crystal; space group; system; functional; remark; result; measured
zinc tin oxide ZnSnO2; -; two-dimensional structure; GGA-PBE; doubtful; IP 4.20 eV; -
wurtzite CdTe; P63mc; started as Cmc21; r²SCAN; -; K0 40 GPa; CdTe (F-43m): bulk modulus = 42.4 GPa